Crystal & Space group & Case & Theory & Remark & Result & expt. \\
\hline
MgHg2Te3 & Cc & (010) surface, 20.6 Å film & r2SCAN meta-GGA & - & computed smallest direct gap 0.991 eV & - \\
FeCo4Ni7 & P-1 & (001) surface, 6.0 Å film & HSE03 & - & computed band gap Eg 0.00 eV & - \\
cubic UAuCu4 & F-43m & neutral U-on-Au antisite (U_{Au}), 24-site supercell, all Δμ = 0 relative to the elemental phases & PET-OMat-S (machine-learned potential) & not the ground state & defect formation enthalpy ΔHf 1.36 eV & - \\
Ir7NiSnGe3 & Cm & - & r2SCAN meta-GGA & - & electronic density of states near the Fermi level (within about 0.4 eV) 0.580 states/eV per atom; enthalpy of mixing ΔH_mix from the C2/m end members Ir7NiGe4 and Ir7NiSn4 18.26 meV atom⁻¹ & - \\
tetragonal ZrCoPt2 & I4/mmm & (100) surface, 7.8 Å thick & r2SCAN meta-GGA & - & γ_surf 2.34 J/m² & - \\
tetragonal Hf2TiCrN4 & I-4m2 & - & r2SCAN meta-GGA & doubtful & electronic density of states near the Fermi level (within about 0.4 eV) 0.378 states/eV per atom & - \\
monoclinic Mg2SnGe2O8 & C2/m & - & BLYP & - & me* 0.33 m0 & - \\
α-PbO2-type TiO2 & - & Re incorporated on the Ti sublattice (Re_{Ti}), 1/8 substitution & RS-DDH & - & computed largest Eg near the Fermi energy 1.992 eV; computed energy gap between occupied and unoccupied states 1.992 eV; total magnetization of the cell 3 μB; largest single-site spin moment (m_max) 2.394 μB & TiO2 (Pbcn): band gap = 3.18 eV (powder, nanostructure, valence-loss EELS and UV-VIS diffuse reflectance) \\
KFeFCl2 & P4/mmm & S substituting for F, 1 in 6 & r2SCAN meta-GGA & - & substitutional energy 4.02 eV & - \\
tetragonal NbRu2Cu & P4/mmm & neutral Ru vacancy (V_{Ru}), supercell of 32 atoms & DFT (PBEsol) & - & electronic density of states near the Fermi level (within about 0.4 eV) 0.865 states/eV per atom & - \\
cubic Cs2NaInH6 & Fm-3m & Sr incorporated on the Cs sublattice (Sr_{Cs}), 1/8 substitution & PBE0 & doubtful & total magnetization of the cell 1 μB & - \\
monoclinic KCaBrI2 & P21/m & (100) surface, 17.5 Å thick & r2SCAN meta-GGA & - & conduction band minimum below the vacuum level 2.24 eV & - \\
hexagonal ordered GaSb0.25P0.75 & P63mc & - & DFT-LDA & doubtful: it includes the strain energy of another functional's geometry & enthalpy of mixing ΔH_mix from the P63mc end members GaP and GaSb 33.42 meV atom⁻¹ & - \\
tetragonal IrPtSn4 & P4/mmm & (101) surface, 3.7 Å thick & DFT (PBEsol) & - & E_vac − EF 4.13 eV & - \\
trigonal Ba3MgTaNbO9 & P3m1 & neutral Nb interstitial (Nb_{i}), 30-site supercell, all Δμ = 0 relative to the elemental phases & HSE06 hybrid DFT & doubtful: it includes the strain energy of another functional's geometry & defect formation enthalpy ΔHf 6.65 eV & - \\
InCdTiCl6 & P312 & (11-20) surface, 6.6 Å film & DFT (PBEsol) & - & IP 4.51 eV & - \\